First-principles data

GeSSe in Cc (under uniaxial strain of -1% in the [001] direction) was studied in DFT (PBEsol), where its mean atomic volume equals 25 A^3/atom.
Within SevenNet-l3i5 (machine-learned potential), CdS in P63mc is found to have a mean atomic volume of 26 A^3/atom. In the lab, CdS (F-43m) shows a volume of 24.81 Å³/atom (diffraction).
Within DFT (PBEsol), V2NPO in P2/m is found to have a mean atomic volume of 14 A^3/atom.
AlIn2N3 in P-3m1 was studied in MACE-MPA-0 (machine-learned potential), where its mean atomic volume equals 11 A^3/atom.
Within DFT (PBEsol), HgZnTe2 in P-4m2 is found to have a mean atomic volume of 31 A^3/atom.
Within DFT-LDA, bismoclite (BiOCl) (at 6 GPa) is found to have a mean atomic volume of 17 A^3/atom. As measured, BiOCl (P4/nmm) at ambient pressure has a volume of 18.52 Å³/atom (diffraction).
GeSb2Se4 in I-4m2 was studied in DFT (PBE), where its mean atomic volume equals 27 A^3/atom.
HfSn3Se8 in P-3m1 was studied in CHGNet 0.3.0+D3(BJ) (machine-learned potential), where its mean atomic volume equals 25 A^3/atom.
Within MACE-MPA-0 (machine-learned potential), ZrTiN2O in Cm (under uniaxial strain of -1.6% in the [100] direction) is found to have a mean atomic volume of 11 A^3/atom.
VCr3C4 in Pmmm was studied in DFT (PBE), where its mean atomic volume equals 9 A^3/atom.
HfTi3N2 in Pmn21 (biaxially strained by +2.4% in the (001) plane) was studied in r2SCAN meta-GGA, where its mean atomic volume equals 13 A^3/atom.
Within SevenNet-0 (machine-learned potential), 2H-AgInO2 is found to have a mean atomic volume of 15 A^3/atom. Experiment gives AgInO2 (R-3m) a volume of 14.63 Å³/atom (diffraction).